| compound | space group | system | functional | remark | result | observed |
|---|---|---|---|---|---|---|
| NbTaCaBaO6 | F-43m | - | HISS+SOC | - | D(E) averaged from about 0.2 eV below to about 0.2 eV above EF 0.234 states/eV per atom | - |
| silicon sesquitelluride | P-31m | +1.5% shear deformation between [1-100] and [11-20] | r²SCAN+rVV10 | - | D(E) averaged from about 0.2 eV below to about 0.2 eV above EF 0.351 states/eV per atom; strain energy per atom 0.553 meV atom⁻¹; τ 0.408 GPa | - |
| Cu3K2RbSb2 | R-3m | - | DFT (r2SCAN) | - | C13 15.11 GPa; C33 38.99 GPa; C44 16.53 GPa; Poisson's ratio νH in the Hill approximation 0.276; longitudinal wave velocity of the polycrystalline aggregate 2.956 km s⁻¹; isotropic aggregate VS 1.645 km s⁻¹ | - |
| silicon(IV) fluoride | I-43m | - | vdW-DF2 | - | bulk elastic modulus 13 GPa | - |
| Na2SiSe3 | Cmc2_1 | biaxially strained by -1% in the (001) plane | hybrid DFT (HSE06) | - | calculated minimum vertical band gap 3.445 eV; hole effective mass (harmonic mean over directions) 1.007 mₑ; strain energy per atom 1.251 meV atom⁻¹; mean in-plane stress (negative in compression) -0.575 GPa | - |
| Zn3Mg3S5Se | P1 | +2.4% uniaxial strain parallel to [100] | hybrid DFT (HSE06) | - | volume per atom 22.0 A^3/atom | - |
| PdTa4 | Fmmm | fixed Ta4Ni cell | DFT (r2SCAN) | - | ⟨dNN⟩ 2.740 Å; Pd-site bond length averaged over the 12 nearest neighbours 2.842 Å | - |
| Sb4S2TeSeCl4 | Cm | - | M06-SX | - | calculated energy gap 2.04 eV | - |
| CrLiRb2H6 | P-3m1 | - | WC | - | volume per atom 14.9 A^3/atom | - |
| PbH3F | Pnma | - | rMS-RPBEl | doubtful | hole effective mass (harmonic mean over directions) 5.558 mₑ | - |
| NbZr2Sb | P4/mmm | - | MS-B86bl | - | heat of formation -0.45 eV per atom | - |
| Ir2MgSe6 | Cmmm | - | MACE-MPA-0 (machine-learned potential) | - | lowest ω_opt(Γ) (< 0 if imaginary) -76.61 cm-1 | - |
| VHf2S4Te2 | Cm | - | rev-vdW-DF2 | - | ρ 6.028 g/cm^3; ⟨dNN⟩ 2.536 Å; a 14.02 Å; lattice parameter b 3.572 Å; c 9.406 Å; cell angle beta (conventional cell) 112.3 deg | - |
| Cs2H2SSe | P-1 | P-1 atomic arrangement with 100% mixed pairs | PET-OMAD-S (machine-learned potential) | - | modulus of rigidity (Hill average) 4.77 GPa; polycrystalline Young's modulus (Hill) 12.45 GPa; Γ-point frequency of the computational cell's topmost phonon branch 2552 cm-1; configurational energy (P1 ordering taken as zero) -0.696 meV atom⁻¹; Poisson's ratio νH in the Hill approximation 0.305; longitudinal wave velocity of the polycrystalline aggregate 2.235 km s⁻¹ | - |
| Rb2PuCl6 | P-3m1 | - | DFT (PBEsol) | - | volume per atom 29.6 A^3/atom | Rb2PuCl6 (P63mc): volume = 31.11 Å³/atom (diffraction) |
| C7H4F2Se | P2_1/m | at p = 1 GPa | HSE06+D3 | - | volume per atom 12.6 A^3/atom | - |
| CoPtO2 delafossite | - | +1.12% shear deformation between [1-100] and [0001] | HISS | - | D(E) averaged from about 0.2 eV below to about 0.2 eV above EF 0.053 states/eV per atom; strain energy per atom 0.383 meV atom⁻¹; τ 1.081 GPa | - |
| manganese monoboride | Cmcm | ε_biax = +1.6% in the (010) plane, all other strains zero | DFT (LDA) | doubtful: the pseudopotential, basis or grid may have caused an error | maximum spin magnetic moment on a single atom 1.962 μB | - |
| GaHgAg6 | P4/mmm | - | PET-MAD-S 1.6 (machine-learned potential) | without LO-TO splitting | top zone-centre optical mode 153 cm-1 | - |
| tantalum disulphide | R-3m | at p = 2 GPa | DFT (LDA) | - | D(E) averaged from about 0.2 eV below to about 0.2 eV above EF 0.459 states/eV per atom; average Fermi velocity 5.659 10⁵ m/s | - |
| CdHgSeTe | R3m | - | PET-OMat-S+D3(BJ) (machine-learned potential) | without LO-TO splitting | top zone-centre optical mode 174 cm-1 | - |
| HfAg2TeO6 | Fm-3m | - | hybrid DFT (HSE06) | - | calculated energy gap 3.38 eV | - |
| 1T-hafnium(IV) telluride | - | - | r²SCAN+D3(BJ) | - | lowest ω_opt(Γ) (< 0 if imaginary) 93.61 cm-1 | - |
| PtCoF6 | R-3 | - | PBEsol+U | - | net spin moment 0.38 μB per atom | - |
| RuHfSi | Pnma | - | DFT (r2SCAN) | - | ρ 10.84 g/cm^3; ⟨dNN⟩ 2.550 Å; a 6.396 Å; lattice parameter b 4.061 Å; c 7.259 Å; Hf-site bond length averaged over the 16 nearest neighbours 3.046 Å | - |
| Ga2Se2Te | I4_1md | biaxially strained by +1.5% in the (001) plane | hybrid DFT (HSE06) | - | a 7.459 Å; c 10.80 Å; ρ 4.697 g/cm^3; ⟨dNN⟩ 2.459 Å; distance from tellurium to the closest atom in its first coordination shell 2.579 Å; distance from Te to its farthest first-shell neighbor 2.579 Å | unstrained Ga2Se2Te (I41md): a = 7.261, c = 10.72 Å (diffraction) |
| AuAgCs2S2 | Ama2 | - | MS1 | doubtful: it includes the strain energy of another functional's geometry | ΔE relative to the P-6m2 ordered structure (0% unlike pairs) 4.438 meV atom⁻¹ | - |
| Pt6MoCr | P-6m2 | - | DFT (r2SCAN) | - | spin polarisation near the Fermi level 22.68 %; modulus of rigidity (Hill average) 85.84 GPa; polycrystalline Young's modulus (Hill) 231.9 GPa; C11 413.1 GPa; C12 185.5 GPa; C13 188.8 GPa | - |
| GaCdInF6 | P312 | - | HSE06+BSE | - | optical transition energy (median) 5.694 eV | - |
| BiIn3Ni2 | Fmm2 | fixed Ag2In3Bi cell | PBEsol+DMFT | - | max. long-lived d moment (PM state) 0.143 μB; maximum equal-time d-shell moment 1.002 μB; quasiparticle mass renormalisation 1.424 | - |
| Al5NiRu5Nb | I-4m2 | - | hybrid DFT (HSE06) | - | bulk elastic modulus 224 GPa | - |
| VTi3C2P2 | P3m1 | - | DFT (r2SCAN) | - | volume per atom 12.2 A^3/atom | - |